Calculated properties

At the r²SCAN+rVV10 level, Cs2NaYCl6 (Fm-3m) shows a V/N of 30.1 A^3/atom. Experiment gives it a volume of 30.97 Å³/atom (diffraction).
According to r²SCAN, Al3Ni5La8I3 (No. 187) has a V/N of 29.7 A^3/atom.
At the r²SCAN+rVV10 level, LiDyS2 (P63mc) shows a V/N of 20.2 A^3/atom.
At the r²SCAN level, CdSbO2Cl (No. 63) shows a V/N of 16.6 A^3/atom.
According to r²SCAN, Fe3CaO6 (No. 12) has a V/N of 12.6 A^3/atom.
According to r²SCAN+rVV10, I3Br2Cl (No. 63) has a V/N of 35.6 A^3/atom.
According to r²SCAN+U, KFe3O6·2H2O (P1) has a V/N of 10.2 A^3/atom.
At the r²SCAN+rVV10 level, Lu5CsSe8 (No. 71) shows a V/N of 28.3 A^3/atom.
According to r²SCAN+D4, PoO2 (P-3m1) has a V/N of 15.9 A^3/atom. Experiment gives PoO2 (Fm-3m) a volume of 15.33 Å³/atom (diffraction).
According to r²SCAN, Nb4OsN3H2 (No. 194) (ISPIN = 1) has a V/N of 10.1 A^3/atom.
At the r²SCAN+rVV10 level, KOs2P2 (I4/mmm) shows a V/N of 19.8 A^3/atom.
According to r²SCAN+rVV10, Na3TeO3F3 (No. 146) has a V/N of 13.1 A^3/atom.
At the r²SCAN+rVV10 level, Nb3N3Br2F (No. 59) shows a V/N of 19.1 A^3/atom.
According to r²SCAN, CuKBr2 (No. 205) (ISPIN = 1) has a V/N of 33.1 A^3/atom.
According to r²SCAN+rVV10, Al2HgPoTe3 (No. 8) has a V/N of 32.8 A^3/atom.
At the r²SCAN level, Os2CeSi2 (No. 139) (ISPIN = 1) shows a V/N of 17.1 A^3/atom.